Task: estimate the DD-RSH-CAM result for delafossite CuNdO2 (remark: 4f levels left out).
Answer: computed band gap 4.76 eV
Experiment gives it an optical gap of 3.14 eV (powder).

Task: estimate the HSE result for monoclinic F8Mg3Na2 (C2/m).
Answer: computed band gap 9.09 eV